DFT results

- MgYCo4 [F-43m]: PBEsol (remark: without LO-TO splitting) top zone-centre optical mode 297 cm^-1
- LaNi₂P₂ [I4/mmm], pressure: 5 GPa: SCAN cell volume per atom 15 Å³/atom; vs experiment: LaNi2P2 (I4/mmm) at ambient pressure: volume 15.47 Å³/atom (diffraction)
- RbCaCO₃F [P6̄m2], in the RbSrCO₃F lattice: HISS+SOC computed Eg^dir 6.700 eV
- HgGaAlS₃Se [P1]: PBE0 computed bandgap energy 3.3 eV
- otavite (CdCO₃), pressure: 6 GPa: PBEsol (remark: without LO-TO splitting) top zone-centre optical mode 1425 cm^-1; vs experiment: CdCO3 (R-3c) at ambient pressure: highest zone-centre phonon 1393 cm⁻¹ (powder, Raman at ambient conditions)
- PtRh₃ [Cmmm]: PET-OMAD-S (machine-learned potential) cell volume per atom 14 Å³/atom
- Ba₂GaO₃Br [P4/nmm]: GAM (remark: doubtful: it includes the strain energy of another functional's geometry) formation energy from the elements -2.1 eV/atom
- YLuAl₆ [P6̄m2]: PET-OMat-S (machine-learned potential) lowest Γ-point phonon frequency excluding acoustic modes (imaginary reported as negative) 104.8 cm^-1
- NaSe [Cmce]: PBEsol (remark: doubtful) orientationally averaged electronic relative permittivity εr,∞ 7.144, n∞ (orientational average) 2.673
- ordered AlP₀.₆Sb₀.₄ [R3m]: r2SCAN (remark: doubtful: two programs disagree under PBEsol) κL,c(300 K) 16.36 W/mK
- GaSb, (001)-plane biaxial strain: +1%: r2SCAN (remark: without LO-TO splitting) top zone-centre optical mode 220 cm^-1; vs experiment: GaSb (F-43m): highest zone-centre phonon 226 cm⁻¹ (by Raman scattering, on a bulk sample)
- BaLa2Au [P4mm]: PET-MAD-S 1.6 (machine-learned potential) (remark: without LO-TO splitting) top zone-centre optical mode 99 cm^-1
- YScCuAg [P4mm], in the YScAuAg lattice: HSE06 electronic density of states near the Fermi level (within about 0.2 eV) 0.560 states/eV per atom, ⟨vF⟩ 5.028 10⁵ m/s
- Co₂RhNi₃Cd₆ [Immm]: PBEsol magnetic moment 0.0 μ_B/atom
- CsKWO₂F₄ [Cm], (001)-plane biaxial strain: +1.5%: HSE06+BSE binding energy of the first direct exciton 3.318 eV
- IrNiCu [I4mm], pressure: 2.5 GPa: r2SCAN+SOC cell volume per atom 12 Å³/atom
- Ge₂HfN₄ [R3m]: vdW-DF3-opt2 computed Eg^dir 1.010 eV
- MgSbO₂F [P2₁/m], uniaxial strain ∥ [001]: +2%: HSE06 computed bandgap energy 4.4 eV
- NbCo₂Zn [Fm3̄m], (001)-plane biaxial strain: +2.4%: PET-OMat-S (machine-learned potential) (remark: without LO-TO splitting) top zone-centre optical mode 222 cm^-1
- MnCo₂FeN [P4/mmm]: PBEsol lowest Γ-point phonon frequency excluding acoustic modes (imaginary reported as negative) 99.73 cm^-1
- Cu₂In₄SbPTe₄ [C222]: r2SCAN lowest Γ-point phonon frequency excluding acoustic modes (imaginary reported as negative) 43.50 cm^-1
- ordered ScSi₀.₅Ge₀.₅ [Amm2]: PBEsol cell volume per atom 18 Å³/atom
- Nb5Ag [Cmmm], +3% uniaxial strain along [100], other dimensions held: HSEsol electronic density of states near the Fermi level (within about 0.2 eV) 0.707 states/eV per atom
- TiVCSi [P3̄m1]: WC electronic density of states near the Fermi level (within about 0.2 eV) 0.430 states/eV per atom
- RbNaPtH2 [R3m]: PBEsol cell volume per atom 24 Å³/atom
- Zr₃SiSe [Cmcm], (001)-plane biaxial strain: +0.8%: r2SCAN cell volume per atom 21 Å³/atom
- Tl₂PbI₄ [C2/m]: PBEsol (remark: without LO-TO splitting) top zone-centre optical mode 98 cm^-1
- MnV₃P₂ [I4mm]: PET-OMat-S (machine-learned potential) shear modulus (VRH average) 69.22 GPa, Hill Young's modulus EH 181.2 GPa, elastic tensor component C11 192.3 GPa, elastic tensor component C12 160.4 GPa, elastic tensor component C13 95.32 GPa, elastic tensor component C33 351.3 GPa
- ordered MgS₀.₂Se₀.₈ [Immm]: PBEsol Debye temperature derived from elastic moduli 415.8 K, harmonic mean of the directional hole effective masses 0.565 m_0
- CoCu₂In₂ [P3m1]: PBEsol+SOC (remark: doubtful) magnetic moment 0.1 μ_B/atom
- TaMnIrAl [F-43m], +1.5% uniaxial strain along [111], other dimensions held: HSE06 average nearest-neighbor distance 2.632 angstrom, minimum first-shell coordination distance d_min of Ir 2.633 angstrom, longest Ir bond length in the first coordination shell 2.669 angstrom
- Mo₂Al₃ [Fdd2]: PET-OMAD-S (machine-learned potential) incompressibility 153 GPa